Computed values

Compound, Symmetry, Method, Formation energy [eV per atom], experiment
CuN3, "I41/amd, No. 141", r2SCAN+rVV10, 0.56, formation enthalpy = 281 kJ/mol
HfSiTe, P4/nmm, r2SCAN+D4, -0.81, -
Ca3HfSn2N6, P-3m1, r2SCAN+rVV10, -1.10, -
Ra3SiO, "Pnma, No. 62", r2SCAN, -1.20, -
Ti6CoIr, "Pm-3, No. 200", r2SCAN, -0.33, -
HfBeB, "P-6m2, No. 187", optB86b-vdW, -0.63, -
Na4MgAlAs3, "P21/c, No. 14", r2SCAN, -0.70, -
AgCdZnAlTe4, "I-4, No. 82", r2SCAN, -0.50, -
Pb2Sb2Si2O9, "P21/c, No. 14", r2SCAN, -1.99, -
CuCo4InSe8, F-43m, r2SCAN, -0.38, -
Sr16CoCuSi30, "Pmm2, No. 25", r2SCAN+rVV10, -0.41, -
Ti4ZnSi2B4, "Cmmm, No. 65", r2SCAN, -0.67, -
Sr3TeO6, "P21/c, No. 14", r2SCAN, -2.55, -
Na2ZnSiS4, "Pc, No. 7", r2SCAN+rVV10, -1.11, -
ScBeB4, Cmmm, r2SCAN, -0.53, -
K5Na2LiSi8, "Pbca, No. 61", r2SCAN, -0.14, -